First-principles data

* AgSbTe2 [Cmmm, no. 65]: SevenNet-l3i5 (machine-learned potential) volume 28 Å³/atom; vs experiment: AgSbTe2 (P4/mmm): volume = 27.91 Å³/atom (293 K, diffraction)
* Ta6MoW4Fe [Imm2, no. 44]: DFT-HSE06 calculated band gap 0.0 eV
* ordered Mg0.25Hg0.75S0.5Se0.5 [R3m, no. 160]: DFT-PBEsol (remark: without LO-TO splitting) top optical phonon 299 cm-1
* Cu2VSeO3 [Cm, no. 8]: r2SCAN+D3(BJ) volume 14 Å³/atom
* Fe4Co2PdNi3 [Amm2, no. 38]: DFT-PBEsol net moment 1.6 μB/atom
* InSb4Al2N7 [R3m]: DFT-PBEsol density of states within about 0.4 eV of the Fermi level 0.274 states/eV per atom
* CsKOsO4 [I-4, no. 82], fixed CsRbOsO4 cell: DFT-r2SCAN bulk modulus 13 GPa
* Heusler NbCo2Al, -0.5% [001] uniaxial strain: DFT-r2SCAN volume 13 Å³/atom
* RhPd3 [Pmmn, no. 59], fixed RhNi3 cell: MS-B86bl calculated band gap 0.0 eV
* CoPt2Cu3 [Pmmm], +0.5% biaxial strain in the (001) plane: EAM (force field) volume 12 Å³/atom
* InAlS2 [Cm]: SCAN hole mass (harmonic mean over directions) 0.386 m_e
* FePdS2 [P-6m2, no. 187]: DFT-r2SCAN net moment 0.6 μB/atom
* MnAu14Sn [P4/mmm, no. 123]: DFT-r2SCAN density of states within about 0.4 eV of the Fermi level 0.331 states/eV per atom, spin polarisation near the Fermi level -2.91 %, largest spin moment on one atom 4.488 μB
* Sr2Ta2O7 [Cmc21, no. 36], +1% equibiaxial strain in (001): M06-SX calculated smallest direct gap 4.930 eV; vs experiment: unstrained Sr2Ta2O7 (Cmcm): band gap = 4.5 eV
* Sb [Im-3m], at 1 GPa: HSEsol density of states within about 0.2 eV of the Fermi level 0.509 states/eV per atom, mean Fermi velocity 17.09 10⁵ m/s
* HfTaW2C4 [C2/m, no. 12], +0.8% equibiaxial strain in (001): DFT-r2SCAN density of states within about 0.2 eV of the Fermi level 0.209 states/eV per atom, energy relative to the unstrained cell 3.092 meV/atom, mean in-plane stress, positive in tension 5.701 GPa
* C6H15N3O7 [P21, no. 4]: HSE06+D3(BJ) calculated band gap 5.8 eV
* RbNa2ReO4 [I-4]: DFT-PBEsol calculated smallest direct gap 1.796 eV
* Nb3Mo13 [Amm2, no. 38]: DFT-r2SCAN density 9.890 g/cm³, mean distance to the nearest neighbour 2.734 Å, lattice constant a 6.349 Å, lattice constant b 8.979 Å, lattice constant c 8.989 Å, mean distance from the Nb site to its 14 nearest neighbours 2.943 Å
* I2Br [C2], +1% uniaxial strain along [100], other dimensions held: r2SCAN+D3(BJ) mean distance to the nearest neighbour 2.758 Å, shortest distance from I to its first shell of neighbours 2.714 Å, longest distance from I to its first shell of neighbours 2.884 Å
* CdSnSi2O6 [R-3, no. 148]: r2SCAN+rVV10 density 5.227 g/cm³, mean distance to the nearest neighbour 1.855 Å, lattice constant a 4.800 Å, lattice constant c 36.61 Å, mean distance from the Cd site to its 3 nearest neighbours 2.102 Å
* Pb3Sn3Se4Te2 [C2/m, no. 12], shear strain of +4.5% between the [010] and [001] directions: DFT-PBEsol energy relative to the unstrained cell 3.022 meV/atom, shear stress 0.737 GPa
* hexagonal perovskite BaNiO3: DFT-PBEsol volume 13 Å³/atom; vs experiment: volume = 13.20 Å³/atom (diffraction)
* ordered Cd0.8Zn0.2Se [I-4, no. 82]: DFT-HSE06 calculated smallest direct gap 1.619 eV, hole mass (harmonic mean over directions) 0.266 m_e
* Hf2ZrNbO8 [C2/m, no. 12]: TASK density of states within about 0.4 eV of the Fermi level 0.411 states/eV per atom
* TiMoSi2C4 [P3m1, no. 156]: mBEEF density of states within about 0.2 eV of the Fermi level 0.208 states/eV per atom
* AgFe2SbTe4 [Aem2, no. 39]: DFT-r2SCAN (remark: doubtful: it relaxed to a cell whose proportions differ from the given one's by over 8%) net moment 0.0 μB/atom
* Au2InSb [P-1, no. 2]: DFT-r2SCAN calculated band gap 0.0 eV
* ordered CoVSe1.5S1.5 [Pm, no. 6]: DFT-r2SCAN density of states within about 0.2 eV of the Fermi level 0.469 states/eV per atom
* Hf2VIn [P4/mmm, no. 123]: r2SCAN+rVV10 density of states within about 0.2 eV of the Fermi level 0.971 states/eV per atom, mean Fermi velocity 3.027 10⁵ m/s
* thortveitite-type Mg2P2O7: mBJ calculated band gap 8.2 eV
* Ni2CoCuSn4 [P-3m1, no. 164]: v2-sregTM density of states within about 0.2 eV of the Fermi level 0.588 states/eV per atom